DFT results

| Crystal | Space group | Case | Method | Remark | Calculated bandgap [eV] | measured |
|---|---|---|---|---|---|---|
| In2GaAs3 | Cc | +1.5% shear strain between [001] and [010] | PW91 | - | 0.0 | - |
| BiSb$_{5}$Te$_{9}$ | - | sheet | revPBE | - | 0.7 | - |
| LiHS | Ama2 | +4.5% shear strain between [001] and [010] | PBE+D3 | - | 3.4 | - |
| MgGeN2 | P3m1 | - | HSE06 | - | 1.2 | MgGeN2 (Pna21): band gap = 4.28 eV (film, optical transmittance) |
| Ga$_{3}$PAs$_{2}$ | P3m1 | - | HSE03 | - | 1.5 | - |
| BiVS$_{2}$Se$_{2}$ | P3m1 | - | HSE06 | - | 0.0 | - |
| ordered Hg$_{0.5}$Zn$_{0.5}$S | P3m1 | - | vdW-DF2 | doubtful: so small a gap may close between the k-points | 0.0 | - |
| cubic CaVO$_{3}$ | Pm$\bar{3}$m | - | HSE06 | - | 0.0 | - |
| NaCl-type CuO | - | - | MS2 | - | 0.0 | - |
| MnPtAgGe | F-43m | - | PW91 | - | 0.0 | - |
| Ti$_{3}$W$_{3}$SiGe$_{2}$ | P$\bar{6}$2m | - | PBE | - | 0.0 | - |
| Ga3AlO6 | R3 | on the lattice of In3AlO6 | HSE06@PBE | - | 2.9 | Al0.5Ga1.5O3 (alloy, monoclinic beta, C2/m): band gap = 5.15 eV (film, XPS energy loss onset) |
| Ga$_{2}$InN$_{3}$ | R3 | +1.6% uniaxial strain along [0001] | HSE06@PBE | - | 1.8 | - |
| SrCaMn2O5 | Pmmm | - | HSEsol | - | 0.0 | - |
| Na2LiNi3O6 | P-1 | -3% biaxial strain in the (010) plane | PBEsol | - | 0.0 | - |
| Ni$_{4}$AgAuSn$_{2}$ | R3m | - | WC | - | 0.0 | - |
| ScNbO4 | Cmmm | +3.6% shear strain between [100] and [001] | PBEsol | - | 2.1 | unstrained ScNbO4 (monoclinic wolframite-type, P2/c): band gap = 4.8 eV (powder, UV-vis diffuse reflectance) |
| ordered Cd$_{0.75}$Zn$_{0.25}$Se | P3m1 | -2.25% biaxial strain in the (0001) plane, other dimensions held | PBEsol | - | 0.6 | - |
| SrHf$_{7}$ | Pmm2 | +1.5% biaxial strain in the (001) plane | PBE | - | 0.0 | - |
| Ga2O3 | R-3 | - | HSEsol | - | 4.4 | Ga2O3 (C2/m): band gap = 4.85 eV (300 K) |
| FeSeS | Pmn2$_{1}$ | -2.4% biaxial strain in the (100) plane | HSE06 | - | 1.9 | - |
| Na$_{3}$Ag$_{2}$Cl$_{5}$ | C2/m | +1.5% uniaxial strain along [001] | PBE+D3 | - | 2.5 | - |
| Sc2Ge2Te5 | P-3m1 | +0.5% uniaxial strain along [1-100] | PBEsol0 | - | 1.7 | - |
| CuAuH$_{2}$O$_{2}$ | Pm | on the lattice of NaAuH2O2 | PBEsol | - | 0.0 | - |
| ordered Cs$_{3}$SI$_{0.5}$Cl$_{0.5}$ | P$\bar{6}$m2 | - | mBJ | - | 3.9 | - |
| Ge2SSe | Pmn21 | - | HSE06 | - | 1.6 | Ge2SSe (alloy, Pnma): band gap = 1.28 eV (optical absorption) |
| 3C-SiC | F-43m | - | mBJ | - | 2.3 | band gap = 2.3 eV (β (cubic, 3C)) |
| TaVS$_{5}$ | P2$_{1}$/m | - | optB86b-vdW | - | 0.6 | - |
| Si3Ge13 | P3m1 | - | HSE06 | - | 0.7 | - |
| SnGeO4 | Pnc2 | +3% biaxial strain in the (001) plane, other dimensions held | PBE0@PBE | - | 3.0 | - |
| ordered Mo$_{0.5}$W$_{0.5}$S$_{3}$ | P4mm | - | PBEsol | - | 0.0 | - |
| Al8As5Sb3 | Cm | on the lattice of Ga8As5Sb3 | HSEsol | - | 1.3 | - |